| Compound | Symmetry | System | Method | Remark | Result | experimental value |
|---|---|---|---|---|---|---|
| V4AlZn5 | P1, No. 1 | - | PBEsol | doubtful: the cell and its end members may not have kept one structure | energy of mixing from V2Al3 and V2Zn3 in the C2/m structure -8.780 meV/atom | - |
| ordered Y3Al0.5Ga0.5N | Fm-3m, No. 225 | +6.75% shear, axes [110] and [001] | PBEsol | without LO-TO splitting | highest zone-center phonon frequency 444 cm⁻¹ | - |
| RhIr2 | P-3m1, No. 164 | - | r2SCAN | - | density 19.22 g/cm³; mean distance to the nearest neighbour 2.705 Å; lattice constant a 2.707 Å; lattice constant c 6.636 Å; mean distance from the Rh site to its 12 nearest neighbours 2.709 Å | - |
| tellurium dioxide | C2, No. 5 | under an applied pressure of 3 GPa | r2SCAN | - | lowest optical phonon at the zone centre (negative if imaginary) 118.4 cm⁻¹ | - |
| RhPtAl2 | Cmmm | - | PBEsol | - | bulk modulus 207 GPa | - |
| ordered Ga0.25Al0.75N | P-43m, No. 215 | ε_biax = +1.5% in the (001) plane, all other strains zero | r2SCAN | - | calculated smallest direct gap 3.811 eV | Ga0.25Al0.75N (alloy, wurtzite, P63mc): band gap = 5.25 eV (film, 300 K, deep-UV photoluminescence) |
| Sr3ZnN2O | P4/mmm, No. 123 | - | MACE-MPA-0+D3(BJ) (machine-learned potential) | - | bulk modulus 72 GPa | - |
| BSi2P | I-42d | at 8 GPa | vdW-DF3-opt1 | without LO-TO splitting | highest zone-center phonon frequency 813 cm⁻¹ | - |
| rhombohedral ScCuO2 | - | under biaxial strain of +1.5% in the (11-20) plane | HSE06 | without LO-TO splitting | highest zone-center phonon frequency 674 cm⁻¹ | - |
| cinnabar-type cadmium telluride | - | - | r2SCANh | - | calculated band gap 1.19 eV | CdTe (zincblende, F-43m): band gap = 1.49 eV (298 K, direct) |
| chalcopyrite MgSnAs2 | I-42d | - | PET-OMAD-S (machine-learned potential) | - | elastic constant C44 28.57 GPa; Poisson's ratio (Hill average) 0.317; longitudinal speed of sound in a polycrystal 4.154 km/s; transverse speed of sound in a polycrystal 2.152 km/s; elastic Debye temperature 237.4 K | - |
| TaRh | P2/m, No. 10 | - | PET-MAD-S 1.6 (machine-learned potential) | - | lowest optical phonon at the zone centre (negative if imaginary) 55.95 cm⁻¹ | - |
| V5WC3 | P3m1, No. 156 | - | r2SCAN | - | resistivity from phonons at 300 K (in the basal plane) 29.43 μΩ cm; resistivity from phonons at 300 K (along c) 20.69 μΩ cm; electron-phonon coupling constant λ 0.318; electrons' mean free path at 300 K 6.840 nm | - |
| TaAu4 | I4/m, No. 87 | - | LAK | - | volume 18.4 Å³ per atom | - |
| wurtz-kesterite Ag2ZnSiS4 | - | ε_[001] = -1%, uniaxial | PBEsol | - | lowest optical phonon at the zone centre (negative if imaginary) 36.80 cm⁻¹ | - |
| Zr4CoPd | P4/mmm, No. 123 | - | HSE06 | doubtful | volume 19.5 Å³ per atom | - |
| Cs2TiSe3 | Cmcm, No. 63 | under biaxial strain of +2% in the (010) plane | HSE06 | - | volume 36.5 Å³ per atom | - |
| SrCaNI | P-3m1, No. 164 | under biaxial strain of -1% in the (0001) plane | AM05 | - | energy relative to the unstrained cell 1.821 meV/atom; mean in-plane stress, positive in tension -1.227 GPa | - |
| Zr2CuPdAl2 | C2/m | - | EAM (force field) | - | shear modulus (Hill average) 35.60 GPa; Young's modulus (Hill average) 97.52 GPa; Poisson's ratio (Hill average) 0.370; longitudinal speed of sound in a polycrystal 5.156 km/s; transverse speed of sound in a polycrystal 2.344 km/s; elastic Debye temperature 303.8 K | - |
| Ca2ZnO3 | P2_1/m, No. 11 | - | r2SCAN | - | mean electron effective mass 0.38 electron masses | - |
| wurtzite beryllium oxide | - | under biaxial strain of -1% in the (10-10) plane | DD-RSH-CAM | - | calculated band gap 12.10 eV | unstrained BeO (P63mc): band gap = 10.5 eV |
| K2TeSOF4 | Cm | on the lattice of Rb2TeSOF4 | PBEsol | - | mean electronic relative permittivity 2.535; long-wavelength refractive index (mean over directions) 1.592 | - |
| ordered Ta0.5Nb0.5Pt | C2/m, No. 12 | - | r2SCAN+SOC | - | calculated band gap 0.00 eV | - |
| Zr3SiS | Cmcm | - | PBEsol | - | lowest optical phonon at the zone centre (negative if imaginary) 101.5 cm⁻¹ | - |
| ordered Ga0.6In0.4P0.8Sb0.2 | Cm, No. 8 | - | HSE06 | - | formation energy -0.36 eV per atom | - |
| Y6O | P-31m, No. 162 | keeping the Sc6O lattice | PBEsol | - | density of states within about 0.2 eV of the Fermi level 1.038 states/eV per atom | - |
| Ga2Al4P3N3 | P3m1, No. 156 | - | HSE06 | - | calculated band gap 0.32 eV | - |
| NiSn4 | I4/mmm, No. 139 | under biaxial strain of +1.2% in the (001) plane | MN15-L | - | calculated band gap 0.00 eV | - |
| Ta2CoAl3 | R-3m, No. 166 | under an applied pressure of 2.5 GPa | HSE06 | - | density of states within about 0.2 eV of the Fermi level 0.501 states/eV per atom | - |
| SrH2SnO2BrCl | Cm, No. 8 | - | r2SCAN | - | static dielectric constant 12.9 | - |
| ordered TiIn0.2Al0.8 | P4/mmm, No. 123 | - | rev-vdW-DF2 | - | volume 16.7 Å³ per atom | - |
| Ti3S3Se2Te | R3, No. 146 | - | rVV10 | - | lowest optical phonon at the zone centre (negative if imaginary) 94.33 cm⁻¹ | - |